CuNi2TeO6 in R3, neutral Ni on the Te site, supercell size: 40 atoms by DFT-PBEsol → density of states within about 0.4 eV of the Fermi energy 0.538 states/eV per atom, spin polarization near E_F -44.64 %, total spin moment per cell 5.988 μ_B, maximum spin magnetic moment on a single atom 1.394 μ_B
Li3TaO4 in C2/m by SevenNet-l3i5 (machine-learned potential) → atomic volume 10 A^3/atom; vs experiment: Li3TaO4 (C2/c): volume = 9.39 Å³/atom (diffraction)
CdSb6S8I4 in P-1, neutral missing Sb atom (site 2 of 3), 38-atom supercell, referenced to the pure elements by hybrid DFT (HSE06) (remark: doubtful: it includes the strain energy of another functional's geometry) → ΔE_f 2.5 eV
NaTaBr6 in C2/m, sheet, 2 layers by vdW-DF-cx (remark: doubtful) → average electron effective mass 1.66 mₑ
Ca8Ga2Si in C2/m, (100) surface, 8.5 Å film by BEEF-vdW (remark: doubtful: it includes the strain energy of another functional's geometry) → surface energy per unit area 0.7 J m⁻²
In4GaAsSb4 in Imm2, neutral missing Sb atom (site 2 of 4), 30-atom supercell, referenced to the pure elements by hybrid DFT (HSE06) (remark: doubtful: it includes the strain energy of another functional's geometry) → ΔE_f 2.8 eV
Y5InSe4 in I4/m, neutral Y self-interstitial, supercell size: 30 atoms by DFT (r2SCAN) → density of states within about 0.4 eV of the Fermi energy 0.410 states/eV per atom
TiPdP in Pnma by SevenNet-l3i5 (machine-learned potential) (remark: without LO-TO splitting) → top zone-centre optical mode 313 cm^-1
ScPtZn in Cmcm, neutral Pt interstitial, 36-atom cell by DFT-PBEsol → density of states within about 0.4 eV of the Fermi energy 0.474 states/eV per atom
wilkmanite (Ni3Se4), (001) surface, d_slab = 15.8 Å by PET-OMAD-S (machine-learned potential) → surface energy per unit area 1.1 J m⁻²
LaSF in P63/mmc, neutral missing F atom, 24-atom supercell, referenced to the pure elements by SevenNet-0 (machine-learned potential) → ΔE_f 5.1 eV
MgCd5Te6 in P2, neutral Mg on the Cd site (site 1 of 3), supercell size: 24 atoms by DSH → theoretical largest energy gap near the Fermi level 2.249 eV, theoretical highest occupied to lowest unoccupied eigenvalue gap 2.249 eV
YCo2Ir3 in Cmmm by DFT (r2SCAN) → density of states within about 0.4 eV of the Fermi energy 1.362 states/eV per atom
Mg4IrPdGe2 in P-6m2 by HSE03 → K_0 97 GPa
SrRuPF(101) in P4/nmm, d_slab = 14.5 Å by hybrid DFT (HSE06) (remark: doubtful) → vacuum work function 3.9 eV
Li2PdTeO6 in R3, Br substituting for Te, substituted fraction x = 1/4 by AK13 (remark: doubtful) → theoretical largest energy gap near the Fermi level 0.788 eV
PdTe2O5 in C2/c, Se substituting for Te, 1 in 8 by DFT-PBEsol (remark: doubtful: it relaxed to a cell whose proportions differ from the given one's by over 8%) → energy of substitution 0.6 eV
V8MoW3Ni4 in I4/mmm by PET-OMat-S (machine-learned potential) → atomic volume 13 A^3/atom
Ti6NbBi in Amm2 by vdW-DF3-opt2 → atomic volume 18 A^3/atom
Zr2Pt2GaBi(110) in I-42d, d_slab = 4.5 Å by DFT (r2SCAN) → average nearest-neighbor distance ⟨d_NN⟩ 2.602 angstrom, distance between the top and bottom atomic planes of the slab 3.060 angstrom, minimum interatomic distance 2.503 angstrom
Ca4Bi4O8IBr2Cl in P1 by hybrid DFT (HSE06) → atomic volume 20 A^3/atom
YbAl2Ge2(0001) in P-3m1, d_slab = 13.5 Å by PET-OMat-S (machine-learned potential) → surface energy per unit area 0.8 J m⁻²
Cd5STe4(010) in Cm, d_slab = 9.0 Å by DFT-PBEsol → theoretical direct gap E_g,dir 1.460 eV
Ag2TeS3(010) in Cc, d_slab = 5.7 Å by DFT-PBEsol → E_vac − E_VBM 5.1 eV